DFT results

V in Fd-3m by HSE06 → volume 13.3 Å³ per atom [experiment: V (Im-3m): volume = 13.85 Å³/atom (diffraction)]
ThSe2Cl2 in C2/m by rev-vdW-DF2 → volume 29.1 Å³ per atom